We ran DFT (PBEsol) on an isolated sheet of molybdenum sulfide MoS₂ and found that its workfunction is 5.7 eV.

When B1 CsI ((001) plane strained biaxially by -1.5%) is calculated with PET-MAD-S 1.6 (machine-learned potential) (remark: without LO-TO splitting), the highest Γ-point phonon frequency is 69 cm⁻¹. Experiment gives unstrained CsI (Pm-3m) a highest zone-centre phonon of 63.7 cm⁻¹ (give or take 1.7).

We ran GW (G0W0 from PBE) on trigonal gallium aluminum arsenide GaAl₂As₃ (P3m1) and found that its calculated direct band gap is 1.450 eV.

We ran mBJ on Ti3AlN (Pm-3m) (-3% uniaxial strain along [110]) and found that its calculated bandgap is 0.0 eV.

When tetragonal CuAlSiSe₄ (I4̄) is calculated with DFT (PBE), the unit cell dimension a is 5.519 Å, the lattice constant c is 10.71 Å, the density ρ is 4.425 g/cc, the average nearest-neighbor distance is 2.357 Å, the smallest first-neighbour distance of selenium is 2.323 Å and the longest Se bond length in the first coordination shell is 2.457 Å. When CuAlSiSe4 (tetragonal) is measured, the density is 4.23 g/cm³.

When PtPdSi2 (Pmc21) (-2% uniaxial strain along [001]) is calculated with rev-vdW-DF2, the atomic volume is 15 Å³/atom.

When an isolated sheet of ZrPtS₂Se₂ (uniaxial strain ε_xx = +4.5%, x ∥ shortest lattice vector) is calculated with r2SCAN meta-GGA (remark: doubtful), the ionization energy is 6.2 eV.

We ran PET-OMat-S (machine-learned potential) on Zn2SSe (P-4m2) (+2% biaxial strain in the (001) plane) and found that its E_strained − E_unstrained is 4.414 meV per atom and its average in-plane stress (tensile positive) is 1.573 GPa.

When orthorhombic Ga₃P₂As (Imm2) is calculated with PBE+SOC, the calculated direct band gap is 1.046 eV.

We ran DFT-LDA on rhombohedral ordered Na₀.₅Li₀.₅TaO₃ (R3) and found that its calculated bandgap is 3.3 eV.

When orthorhombic potassium bismuth titanium oxide KBiTi₂O₆ (Pmm2) is calculated with DFT-LDA, the calculated direct band gap is 2.937 eV. Measurements on K0.5Bi0.5TiO3 (alloy, P4mm) find an optical gap of 3.01 eV (ceramic, direct, UV-visible).

We ran DFT (PBEsol) on cubic PdCo₃ intermetallic (Pm3̄m) (remark: without LO-TO splitting) and found that its highest Γ-point phonon frequency is 243 cm⁻¹.

We ran MS2 on a sheet of WS2 (remark: doubtful) and found that its harmonic mean of the directional hole effective masses is 0.409 m0.

We ran MACE-MPA-0+D3(BJ) (machine-learned potential) on hexagonal cadmium sulfide CdS (P6₃/mmc) (+1% strain applied along the [112̄0] axis) and found that its E_strained − E_unstrained is 0.405 meV per atom and its σ (uniaxial, tension positive) is 0.631 GPa.

We ran revTPSS on cubic Ti₆IrCu intermetallic (Pm3̄) and found that its average DOS within approximately ±0.2 eV of the Fermi level is 1.328 states/eV per atom.

We ran DFT (PBE) on wurtzite GaP and found that its calculated bandgap is 1.3 eV. When GaP (wurtzite, P63mc) is measured, the band gap is 2.13 eV (nanostructure, 4 K).

We ran DFT (PBEsol) on orthorhombic B₃NP₂ (Imm2) ((100) plane strained biaxially by +1%) (remark: doubtful) and found that its m_e* is 0.39 m0.

When monoclinic MnFe₃ intermetallic (P2/m) is calculated with LDA (VWN), the average DOS within approximately ±0.2 eV of the Fermi level is 1.171 states/eV per atom, the average electron speed at the Fermi level is 2.579 10⁵ m/s, the near-E_F spin polarization is 36.83 % and the highest spin moment of any atom is 2.064 Bohr magnetons.

When monoclinic La₄N₃F₃ (P2/m) ((001) plane strained biaxially by -1.5%) is calculated with DFT (PBE), the E_strained − E_unstrained is 2.525 meV per atom and the average in-plane stress (tensile positive) is -1.515 GPa.

We ran PBEsol+D3 on tetragonal RbMg₂AsSe (I4̄m2) ((001) plane strained biaxially by -1.5%) and found that its lowest zone-center optical phonon frequency (negative if imaginary) is 46.98 cm⁻¹.

When monoclinic ordered Sn₀.₁Si₀.₄Ge₀.₅ (Cm) (+3.6% biaxial strain in (010), no Poisson relaxation) is calculated with PET-OMat-S (machine-learned potential), the E_strained − E_unstrained is 27.99 meV per atom and the average in-plane stress (tensile positive) is 4.903 GPa.

When MgAl2ZrO6 (R32) is calculated with SCAN, the m_e* is 0.74 m0.

When a sheet of MoSe2 is calculated with rSCAN, the electron affinity is 4.1 eV.

When TaNbS5 (P1) is calculated with r2SCAN meta-GGA, the density ρ is 4.445 g/cc, the average nearest-neighbor distance is 2.388 Å, the unit cell dimension a is 8.542 Å, the b-axis lattice constant is 8.586 Å, the lattice constant c is 8.796 Å and the average distance from the S site to the atoms in its nearest-neighbour shell is 2.486 Å.